Within r2SCAN+rVV10, W2Mo2SSe7 (space group Pm, No. 6) (under biaxial strain of +3% in the (001) plane) is found to have a hole effective mass (harmonic mean over directions) of 0.723 m0.
Within SevenNet-0 (machine-learned potential), Sr2MnO3 (space group Immm, No. 71) is found to have a wavenumber of the lowest-lying optical phonon at the Brillouin zone centre (negative if imaginary) of 71.34 cm⁻¹.
Within r2SCAN meta-GGA, rock-salt lanthanum monosulfide (space group Fm-3m, No. 225) is found to have a bulk modulus of 84 GPa. Experimentally, it has a bulk modulus of 89 GPa (powder, synchrotron X-ray diffraction in a diamond anvil cell).
Mg2TeS (space group P-4m2) was studied in DFT-LDA, where its effective mass of electrons equals 0.22 m0.
Within HSE06 hybrid DFT, GaAl2Sb2As (space group P3m1, No. 156) (under biaxial strain of +2% in the (10-10) plane) (remark: doubtful: the step to a band edge, which was taken from another method's bands, may not hold here) is found to have a theoretical E_gap of 0.2 eV.
Within DFT-LDA, rock-salt lithium chloride (under biaxial strain of +4.5% in the (110) plane) is found to have a volume per atom of 16 Å³ per atom. Experiment gives unstrained LiCl (Fm-3m) a volume of 17.00 Å³/atom (diffraction).
Ti4PdNi3Si4 (space group Pm, No. 6) was studied in MACE-MPA-0 (machine-learned potential), where its bulk modulus equals 161 GPa.
Within SevenNet-0 (machine-learned potential), CePbIn2O6 (space group R32, No. 155) (remark: without LO-TO splitting) is found to have a top zone-centre optical mode of 590 cm⁻¹.